Computed values

cubic Rb2SnBr6; MS2; volume 35.0 Å³/atom
Lu (space group #194); r²SCAN; isotropic shear modulus 36.1 GPa; isotropic Young's modulus 86.5 GPa; elastic constant C11 98.3 GPa; elastic constant C12 33.1 GPa; elastic constant C13 16.5 GPa; elastic constant C44 35.6 GPa; vs measured: shear modulus = 27.2 GPa (hcp, 300 K), Young's modulus = 68.6 GPa, C11 = 86.2 GPa (single crystal), C12 = 32 GPa (hcp, single crystal, 300 K), C13 = 28 GPa (single crystal, ultrasonic), C44 = 26.8 GPa (single crystal)
CrSb2 (space group #58); rev-vdW-DF2; longitudinal speed of sound 4.37 km/s; transverse speed of sound 2.58 km/s; Debye temperature 298 K; vs measured: Debye temperature = 290 K (marcasite/loellingite type, 90 K, calorimetric, maximum of the temperature-dependent Debye temperature)
rock salt ThN (space group #225); r2SCAN0; volume 17.1 Å³/atom; vs measured: volume = 17.01 Å³/atom (diffraction)